DFT-PBEsol run on Mg₃Lu₄Co₂ in P2/m finished: volume per atom = 21.6 Å³/atom
DFT-PBEsol run on SnS₂ in I-42d finished: volume per atom = 27.5 Å³/atom
r2SCAN+D3(BJ) run on SrBi2O4 in C2/m finished: volume per atom = 17.9 Å³/atom
WC run on Cs2MgI4 in I4/mmm finished: volume per atom = 44.8 Å³/atom
DFT-PBEsol run on SrCuMnGe₂ in I-4m2 finished: volume per atom = 18.4 Å³/atom
DFT-r2SCAN run on CdHgSSe in P3m1 finished: volume per atom = 27.4 Å³/atom
rev-vdW-DF2 run on PdGeS₄ in P2/m finished: volume per atom = 18.8 Å³/atom
PET-OMat-S+D3(BJ) (machine-learned potential) run on InGaSe₃ in C2/m finished: volume per atom = 26.1 Å³/atom
HSEsol run on Pt₁₀CdSbSi₂ in I4/mmm finished: volume per atom = 15.4 Å³/atom
DFT-PBEsol run on TiNb₂Ge₂ in P4/mbm finished: volume per atom = 16.1 Å³/atom
DFT-r2SCAN run on In₃GaP₄ in I-42m finished: volume per atom = 24.3 Å³/atom
DFT-r2SCAN run on YRhPdIn in F-43m finished: volume per atom = 18.6 Å³/atom
DFT-PBEsol run on RuPtO₄ in P2₁/c finished: volume per atom = 10.5 Å³/atom
DFT-r2SCAN run on CrMo₂Co₅ in Cmmm (remark: doubtful) finished: volume per atom = 11.9 Å³/atom
DFT-PBEsol run on CuZnBi in F-43m finished: volume per atom = 19.7 Å³/atom
DFT-PBEsol run on Rb₂Na₃Br₅ in C2/m finished: volume per atom = 31.9 Å³/atom
DFT-r2SCAN run on NiRh₃Al₈ in Pm-3m finished: volume per atom = 16.1 Å³/atom
DFT-r2SCAN run on Ir₂YO₆ in P-31m finished: volume per atom = 12.5 Å³/atom
DFT-r2SCAN run on Ho₂SbO₂ in I4/mmm finished: volume per atom = 19.8 Å³/atom
SevenNet-0 (machine-learned potential) run on Ca2Mg3Au2Ga in Cm finished: volume per atom = 23.2 Å³/atom
PET-MAD-S 1.6 (machine-learned potential) run on MgZr₂N in R3m finished: volume per atom = 18.1 Å³/atom
DFT-PBEsol run on SrAlGaS₄ in I222 finished: volume per atom = 22.8 Å³/atom
r2SCAN+rVV10 run on LaCuO₃ in Ama2 finished: volume per atom = 13.7 Å³/atom; vs experimental value: LaCuO3 (P4/mmm): volume = 11.59 Å³/atom (diffraction)
PET-OMat-S (machine-learned potential) run on GdAgIn in P-62m finished: volume per atom = 24.4 Å³/atom
DFT-PBEsol run on Ta₃W₃Si₂Ge in P-62m finished: volume per atom = 15.4 Å³/atom
r2SCAN+D3(BJ) run on MoReS₄ in C2/m finished: volume per atom = 18.4 Å³/atom
DFT-PBEsol run on RbHgSbSe₃ in P2₁/c finished: volume per atom = 30.5 Å³/atom; vs experimental value: volume = 30.79 Å³/atom (diffraction)
DFT-PBEsol run on GaMoO4F in P4/nmm finished: volume per atom = 13.1 Å³/atom
DFT-PBEsol run on Pb4SnSeTe4 in I4mm finished: volume per atom = 32.0 Å³/atom
PET-OMat-S (machine-learned potential) run on RuCo₂CuAl₄ in I4/mmm finished: volume per atom = 12.5 Å³/atom
TM run on HfZr₂SnO₈ in P-42m finished: volume per atom = 11.2 Å³/atom
MACE-MPA-0 (machine-learned potential) run on LiMgLa₂Rh₂Si₄ in C222 finished: volume per atom = 18.5 Å³/atom